First-principles data

According to r²SCAN, tetragonal SrSc$_2$S$_4$ (No. 97) has a theoretical band gap of 2.12 eV.
At the WC level, MgZr3Cu2NiAl2 (Amm2) shows a theoretical band gap of 0.00 eV.
According to PBEsol+D3(BJ), orthorhombic Ba$_2$Bi$_2$O$_5$ (No. 46) (with the lattice vectors of Ba$_2$In$_2$O$_5$) has a theoretical band gap of 0.00 eV.
According to GLLB-SC, cubic NO$_2$ (No. 204) has a theoretical band gap of 4.70 eV.
At the HISS level, monoclinic BaSr$_3$Cu$_4$Sb$_4$ (No. 12) (remark: doubtful) shows a theoretical band gap of 0.60 eV.
At the DD-RSH-CAM level, ScCu2GaO4 (P-3m1) shows a theoretical band gap of 3.17 eV.
According to HISS, orthorhombic Ga$_2$PAs (No. 31) (with the lattice vectors of In$_2$PAs) has a theoretical band gap of 0.37 eV. In experiments on unstrained Ga2PAs (alloy, F-43m), the band gap is 2.0 eV (300 K).
At the HSE level, monoclinic Ca$_2$Ga$_3$Si (No. 8) shows a theoretical band gap of 0.00 eV.